Computed values

Task: estimate the DFT-HSE06 result for LuMoO4 (C2/c).
Answer: calculated electronic band gap 1.49 eV

Task: estimate the an optimally tuned hybrid with spin-orbit coupling result for InNbO4 (P2/c).
Answer: calculated electronic band gap 5.26 eV

Q: What does DFT-r2SCAN give for CeCdIn (P-3m1, trigonal)?
A: The calculated electronic band gap is 0.00 eV.

Q: What does DFT-HSE06 give for Sr₃InSbO₇ (I4mm, tetragonal)?
A: The calculated electronic band gap is 1.97 eV.

Q: What does DFT-HSE06 give for iron cobaltite (Co₂FeO₄) (Imma, orthorhombic)?
A: The calculated electronic band gap is 2.18 eV.

Task: estimate the G0W0 with spin-orbit coupling result for Rb2KAlF6 (Fm-3m).
Answer: calculated electronic band gap 11.52 eV

Q: What does DFT-HSE06 give for Lu(OH)2Cl (P21/m)?
A: The calculated electronic band gap is 6.36 eV.

Q: What does DFT-PBEsol give for WAl₄ (Cmmm, orthorhombic)?
A: The calculated electronic band gap is 0.00 eV.

Task: estimate the DFT-HSE06 result for RaGa₂O₄ (P6₃, hexagonal).
Answer: calculated electronic band gap 4.60 eV

Task: estimate the DD-r²SCANH with spin-orbit coupling result for Sr₇W₄O₁₉ (C2/m, monoclinic).
Answer: calculated electronic band gap 5.10 eV

Q: What does DFT-HSE06 give for Hg2TeO4 (C2/c)?
A: The calculated electronic band gap is 2.62 eV.

Task: estimate the r²SCANh result for Ag2ZnSiTe3S (Cm).
Answer: calculated electronic band gap 1.04 eV

Q: What does DFT-HSE06 give for Ba4Ti3O10 (Fmm2)?
A: The calculated electronic band gap is 3.87 eV.

Task: estimate the DFT-HSE06 result for BiMoO₄ (Pnna, orthorhombic).
Answer: calculated electronic band gap 0.25 eV

Task: estimate the DFT-HSE06 result for GaS2 (P-1).
Answer: calculated electronic band gap 2.17 eV

Q: What does DFT-r2SCAN give for CdSc2O4 (Fd-3m)?
A: The calculated electronic band gap is 3.44 eV.

Task: estimate the DFT-r2SCAN result for TbNb₂Fe₉ (R-3m, rhombohedral) (remark: 4f levels left out).
Answer: calculated electronic band gap 0.00 eV

Q: What does DFT-HSE06 give for Na3AgO2 (Ibam)?
A: The calculated electronic band gap is 2.30 eV.

Task: estimate the r²SCANh result for Ag₂CdSiTeSe₃ (P1, triclinic).
Answer: calculated electronic band gap 1.70 eV

Task: estimate the DFT-HSE06 result for NiGeO₃ (R-3, rhombohedral).
Answer: calculated electronic band gap 4.76 eV

Q: What does DFT-r2SCAN give for Sr₅Bi₃O (I4/mcm, tetragonal) (remark: without spin-orbit coupling)?
A: The calculated electronic band gap is 0.11 eV.

Q: What does QSGW give for defect chalcopyrite zinc gallium telluride (I-4, tetragonal)?
A: The calculated electronic band gap is 2.34 eV.
Experimentally, it has a band gap of 1.35 eV (defect chalcopyrite, 298 K, structure uncertain).

Task: estimate the DFT-HSE06 result for Cu₃Mg₂SbO₆ (R-3c, rhombohedral).
Answer: calculated electronic band gap 2.50 eV

Task: estimate the G0W0 with spin-orbit coupling result for sodium bismuth sulfide (NaBiS₂) (R-3m, rhombohedral).
Answer: calculated electronic band gap 1.72 eV
Experimentally, NaBiS2 (alloy, Fm-3m) has a band gap of 1.4 eV (nanostructure, optical absorption).

Task: estimate the DFT-HSE06 result for Hg3ZnS4 (P-43m).
Answer: calculated electronic band gap 1.04 eV

Q: What does r²SCAN+rVV10 give for Rh2In2Sn (P-3m1)?
A: The calculated electronic band gap is 0.00 eV.

Q: What does DD-r²SCANH with spin-orbit coupling give for Ta2O5 (Pmmn)?
A: The calculated electronic band gap is 4.65 eV.
As measured, Ta2O5 (phase not stated) has a band gap of 4.0 eV (approximate).

Task: estimate the DFT-HSE06 result for ordered Mg₀.₈Hg₀.₂S (C2/m, monoclinic).
Answer: calculated electronic band gap 2.92 eV

Q: What does G0W0 with spin-orbit coupling give for chalcopyrite lithium indium telluride (I-42d, tetragonal)?
A: The calculated electronic band gap is 2.44 eV.
Measurements on LiInTe2 (I-42d) find a band gap of 1.46 eV (chalcopyrite).

Q: What does DFT-HSE06 give for ordered ZnSe₀.₂S₀.₈ (I-4m2, tetragonal)?
A: The calculated electronic band gap is 3.05 eV.

Task: estimate the r²SCAN+rVV10 result for ErNbN2 (P63/mmc) (remark: 4f levels left out).
Answer: calculated electronic band gap 0.20 eV

Task: estimate the r²SCAN+rVV10 result for Tb3OsCl3 (P21/m) (remark: 4f levels left out).
Answer: calculated electronic band gap 0.00 eV